r²SCAN gives NiAs-type vanadium monosulfide a cell volume per atom of 13.2 Å3/atom. When VS (P63/mmc) is measured, the volume is 14.21 Å³/atom (diffraction).

PBEsol predicts that YVO4 in I41/amd has a cell volume per atom of 13.1 Å3/atom. Measurements on it find a volume of 13.28 Å³/atom (diffraction).

SevenNet-0 (machine-learned potential) predicts that ordered W0.5Mo0.5Si2 in P4/mmm, #123 has a cell volume per atom of 13.7 Å3/atom.

PBEsol gives K2CdGeO4 in I-4, #82 a cell volume per atom of 16.5 Å3/atom.

MACE-MPA-0 (machine-learned potential) gives HgBiOSe in C2, #5 (remark: doubtful) a cell volume per atom of 25.2 Å3/atom.

PBEsol predicts that HgSnSbBi in R3m has a cell volume per atom of 36.4 Å3/atom.

r2SCAN+D3(BJ) gives MgAu2F8 in C2/m (-4.5% biaxial strain in the (001) plane) a cell volume per atom of 12.8 Å3/atom. Experiment gives unstrained MgAu2F8 (P21/c) a volume of 14.02 Å³/atom (diffraction).

PBEsol gives Sc3AlGeO8 in Cm a cell volume per atom of 11.2 Å3/atom.

PBEsol+D3(BJ) gives CH4 (methane) in C2/c, #15 a cell volume per atom of 7.8 Å3/atom.

LDA predicts that 2H-molybdenum ditelluride in P63/mmc, #194 has a cell volume per atom of 24.1 Å3/atom. Measurements on MoTe2 (P63/mmc) find a volume of 24.96 Å³/atom (diffraction).

PET-OMat-S+D3(BJ) (machine-learned potential) predicts that the scandium indium nitride Sc4In3N7 in R3m, #160 (-4.5% uniaxial strain along [0001]) has a cell volume per atom of 11.6 Å3/atom.

vdW-DF2 gives TiMoSi2C4 in P3m1, #156 a cell volume per atom of 12.4 Å3/atom.

r²SCAN predicts that Be5S4Te in I-4m2 has a cell volume per atom of 15.9 Å3/atom.

PBEsol predicts that Li2Ga2Se3Te in C2, #5 (-2% biaxial strain in the (010) plane) has a cell volume per atom of 24.0 Å3/atom.

PBEsol predicts that the Rh-In compound Rh7In in Fm-3m, #225 has a cell volume per atom of 14.1 Å3/atom.

r²SCAN gives GaAl6P3As4 in C2/m, #12 a cell volume per atom of 17.4 Å3/atom.